{"formula": "SnSSe", "case": "2D slab", "xc": "GGA-PBE", "formation energy per atom [eV atom⁻¹]": -0.35}
{"formula": "alpha-Sn", "experiment": "volume = 34.19 Å³/atom (diffraction)", "xc": "GFN1-xTB (tight binding)", "volume per atom [Å³ per atom]": 34.4}
{"formula": "ordered Ga0.5Al0.5As0.5Sb0.5", "sg": "R3m", "xc": "GGA-PBE", "density ρ [g/cm3]": 4.557, "nearest-neighbor distance averaged over all atoms [Å]": 2.543, "a-axis length [Å]": 4.224, "c [Å]": 20.76, "mean distance d_avg of the 4 nearest atoms from the As site [Å]": 2.537}
{"formula": "brookite TiO2", "sg": "Pbca", "case": "biaxially strained by -1.5% in the (100) plane", "experiment": "unstrained TiO2 (Pbca): volume = 10.72 Å³/atom (diffraction)", "xc": "rigid-ion Morse (force field)", "volume per atom [Å³ per atom]": 10.6}
{"formula": "In2Al2S3Se", "sg": "Pm", "case": "+1.5% biaxial strain in the (010) plane, other dimensions held", "xc": "HSE06@PBE", "theoretical minimum direct band gap [eV]": 2.740}
{"formula": "beta-pyrochlore Os2CsO6", "case": "under 12 GPa pressure", "experiment": "Os2CsO6 (β-pyrochlore, Fd-3m) at ambient pressure: band gap = 0 eV (a metal, no gap)", "xc": "r²SCAN+D3(BJ)+SOC", "theoretical band-gap energy [eV]": 0.00}
{"formula": "ordered ZnS0.4Se0.2Te0.4", "sg": "C222", "xc": "Stillinger-Weber (force field)", "G_VRH [GPa]": 30.85, "Young's modulus (Voigt–Reuss–Hill average) [GPa]": 82.19, "highest Γ-point phonon frequency of the simulation cell [cm⁻¹]": 431.7, "energy difference ΔE with respect to the Imm2 ordered configuration [meV atom⁻¹]": 1.008}
{"formula": "Cu2NBr", "sg": "C2", "xc": "GGA-PBEsol", "a-axis length [Å]": 5.017, "cell length b [Å]": 5.068, "c [Å]": 5.594, "density ρ [g/cm3]": 5.426, "nearest-neighbor distance averaged over all atoms [Å]": 1.973, "angle between the a and c axes of the conventional cell [deg]": 108.0}
{"formula": "LaYH6O6", "sg": "P-6", "case": "+2.4% biaxial strain in the (0001) plane", "xc": "GGA-PBEsol", "theoretical minimum direct band gap [eV]": 3.671}
{"formula": "MoNbC2", "sg": "P4/mmm", "xc": "PET-MAD-S 1.6 (machine-learned potential)", "G_VRH [GPa]": 120.9, "Young's modulus (Voigt–Reuss–Hill average) [GPa]": 314.6, "elastic stiffness c11 [GPa]": 398.8, "elastic stiffness c12 [GPa]": 273.0, "elastic stiffness c13 [GPa]": 111.0, "elastic stiffness c33 [GPa]": 580.1}
{"formula": "HfZrO4", "sg": "Pmmn", "case": "-2% biaxial strain in the (001) plane", "xc": "GGA-PBEsol", "remark": "without LO-TO splitting", "highest Γ-point phonon frequency [cm⁻¹]": 706}
{"formula": "Sr2SbVO6", "sg": "Pm", "case": "uniaxial strain ε = +1% along [100]", "xc": "SevenNet-l3i5 (machine-learned potential)", "volume per atom [Å³ per atom]": 16.3}
{"formula": "Cr", "sg": "Im-3m", "case": "at 6 GPa", "experiment": "Cr (Im-3m) at ambient pressure: volume = 11.99 Å³/atom (diffraction)", "xc": "GGA-PBEsol", "volume per atom [Å³ per atom]": 10.9}
{"formula": "ordered CuIn0.5Al0.5O2", "sg": "P2/m", "xc": "GGA-PBE", "direction-averaged hole mass mh (harmonic mean) [m0]": 1.160}
{"formula": "ordered Cd0.75Zn0.25Te0.5Se0.5", "sg": "Amm2", "case": "uniaxial strain ε = -2.4% along [001]", "xc": "GGA-PBEsol", "direction-averaged hole mass mh (harmonic mean) [m0]": 0.152, "energy difference ΔE with respect to the unstrained lattice [meV atom⁻¹]": 1.529, "σ_uniaxial (tensile > 0) [GPa]": -0.623}
{"formula": "CdZnSeTe", "sg": "P3m1", "xc": "GGA-PBE", "a-axis length [Å]": 4.341, "c [Å]": 7.230, "density ρ [g/cm3]": 5.410, "nearest-neighbor distance averaged over all atoms [Å]": 2.633}
{"formula": "ScTe2Sb3Se", "sg": "R3m", "case": "-3% biaxial strain in the (10-10) plane", "xc": "r²SCAN", "remark": "doubtful", "density of states within about 0.2 eV of the Fermi energy [states/eV per atom]": 0.166}
{"formula": "TaScO4", "sg": "Cmmm", "case": "biaxially strained by -0.8% in the (001) plane", "xc": "GGA-PBEsol", "a-axis length [Å]": 6.607, "cell length b [Å]": 6.797, "c [Å]": 3.127, "density ρ [g/cm3]": 6.856, "nearest-neighbor distance averaged over all atoms [Å]": 1.991, "shortest bond length from Sc to its first coordination sphere [Å]": 2.069}
{"formula": "Y2SiGeO7", "sg": "Cm", "xc": "GGA-PBE", "CBM effective mass [m0]": 0.49}
{"formula": "Co3YAs3", "sg": "Ama2", "xc": "GGA-PBE", "maximum spin magnetic moment on a single atom [μ_B]": 0.000}
{"formula": "FeSi-type RuSi", "xc": "GGA-PBE", "remark": "doubtful: the gap is so narrow that the bands may be inverted", "CBM effective mass [m0]": 1.02}
{"formula": "InSc2N3", "sg": "Immm", "xc": "GGA-PBEsol", "remark": "doubtful: it includes the strain energy of another functional's geometry", "formation energy per atom [eV atom⁻¹]": -1.28}
{"formula": "ordered W0.5Mo0.5N", "sg": "Imm2", "case": "uniaxial strain ε = +2% along [100]", "xc": "TPSS", "density of states within about 0.2 eV of the Fermi energy [states/eV per atom]": 0.532, "average Fermi velocity [10⁵ m/s]": 5.747}
{"formula": "TlZnGd", "sg": "P6_3/mmc", "xc": "LDA", "net spin moment [μB per atom]": 2.41}
{"formula": "InFeF5", "sg": "Cmcm", "xc": "r²SCAN", "net spin moment [μB per atom]": 0.00}
{"formula": "NbHf3O8", "sg": "P-4m2", "case": "(001) plane strained biaxially by +2%, remaining dimensions unchanged", "xc": "GGA-PBE", "remark": "doubtful", "energy difference ΔE with respect to the unstrained lattice [meV atom⁻¹]": 15.90}
{"formula": "Al6Pt3Rh", "sg": "P3m1", "xc": "GGA-PBEsol", "density of states within about 0.2 eV of the Fermi energy [states/eV per atom]": 0.262}
{"formula": "InScO3", "sg": "R32", "xc": "GGA-PBEsol", "volume per atom [Å³ per atom]": 12.1}
{"formula": "InGaAlAs3", "sg": "P3m1", "case": "+1.5% uniaxial strain along [11-20], other dimensions held", "xc": "r²SCAN", "theoretical minimum direct band gap [eV]": 0.320}
{"formula": "WMo3Se2Te6", "sg": "P3m1", "case": "-3% uniaxial strain along [1-100]", "xc": "rev-vdW-DF2", "remark": "doubtful", "direction-averaged hole mass mh (harmonic mean) [m0]": 0.709}
{"formula": "beta-Si3N4", "case": "biaxially strained by +1.6% in the (0001) plane", "experiment": "unstrained Si3N4 (P63/m): highest zone-centre phonon = 1047 cm⁻¹ (Raman)", "xc": "GGA-PBEsol", "remark": "without LO-TO splitting", "highest Γ-point phonon frequency [cm⁻¹]": 1012}
{"formula": "SnHgSeTe", "sg": "Pm", "case": "+1.6% biaxial strain in the (100) plane", "xc": "rVV10", "energy difference ΔE with respect to the unstrained lattice [meV atom⁻¹]": 2.207, "direction-averaged in-plane stress σip (positive for tension) [GPa]": 0.762}